How well do first-principles methods describe EuPtAs (I41md)?

Net moment. Calculations give 0 μB/atom with r²SCAN. In the lab it is 2.333 μB (saturation moment per atom, tetragonal LaPtSi-type, single crystal, in a saturating field, 2 K, isothermal magnetisation).